Q: What does PET-OMat-S (machine-learned potential) give for RuNiGeSi (P21/m)?
A: The bulk modulus is 163 GPa.

Q: What does DFT (r2SCAN) give for Sc5InN6 (P2/m)?
A: The bulk modulus is 208 GPa.

Task: estimate the PBE+D3(BJ) result for ZrSSe (P2/m).
Answer: bulk modulus 38 GPa

Q: What does SevenNet-l3i5 (machine-learned potential) give for CdFeO2 (P4/mmm)?
A: The bulk modulus is 135 GPa.

Task: estimate the PET-OMat-S+D3(BJ) (machine-learned potential) result for LiBi8InTe14 (P2/m).
Answer: bulk modulus 42 GPa

Q: What does PBE+D3(BJ) give for HfTiSSe3 (P3m1)?
A: The bulk modulus is 38 GPa.

Q: What does DFT (PBE) give for MgS2 (R-3m)?
A: The bulk modulus is 58 GPa.

Task: estimate the SevenNet-l3i5 (machine-learned potential) result for Pd3Co3Si2 (Pmmm).
Answer: bulk modulus 184 GPa

Task: estimate the Stillinger-Weber (force field) result for cadmoselite (CdSe).
Answer: bulk modulus 54 GPa
Measurements on it find a bulk modulus of 53 GPa (wurtzite).

Q: What does MACE-MPA-0 (machine-learned potential) give for CuIn2GeO6 (P-6m2)?
A: The bulk modulus is 148 GPa.

Task: estimate the PET-OMat-S (machine-learned potential) result for Zn5S4Te (I-4m2).
Answer: bulk modulus 62 GPa

Q: What does DFT (r2SCAN) give for KSnAs (P63mc)?
A: The bulk modulus is 29 GPa.

Task: estimate the MACE-MPA-0 (machine-learned potential) result for Pb3SnTi2O9 (P4mm).
Answer: bulk modulus 69 GPa

Task: estimate the PET-OMat-S (machine-learned potential) result for NiCuSi2 (Pmn21).
Answer: bulk modulus 133 GPa

Q: What does PET-OMAD-S (machine-learned potential) give for K4ZnBiAs (R3m)?
A: The bulk modulus is 13 GPa.

Q: What does DFT (LDA) give for SnSi4Ge5 (I-4)?
A: The bulk modulus is 79 GPa.

Q: What does MACE-MPA-0 (machine-learned potential) give for CuCo2Ni3 (C2/m)?
A: The bulk modulus is 196 GPa.

Q: What does MACE-MPA-0 (machine-learned potential) give for ZrGeO4 (Pmmm)?
A: The bulk modulus is 193 GPa.
When ZrGeO4 (I41/a) is measured, the bulk modulus is 238 GPa.

Q: What does DFT (LDA) give for LaB6 (Pm-3m)?
A: The bulk modulus is 188 GPa.
Experimentally, it has a bulk modulus of 164 GPa (CaB6 type).

Q: What does DFT (PBEsol) give for MgZnO2 (P3m1)?
A: The bulk modulus is 131 GPa.

Q: What does MACE-MPA-0 (machine-learned potential) give for CrHfCN (Cm)?
A: The bulk modulus is 235 GPa.

Task: estimate the BLYP result for half-Heusler YNiBi.
Answer: bulk modulus 79 GPa

Task: estimate the PET-MAD-S 1.6+D3(BJ) (machine-learned potential) result for KYS2 (R-3m).
Answer: bulk modulus 48 GPa

Task: estimate the DFT (PBE) result for δ1-MoN.
Answer: bulk modulus 348 GPa
When MoN (hexagonal delta, P63mc) is measured, the bulk modulus is 335 GPa (powder, synchrotron XRD in diamond-anvil cell).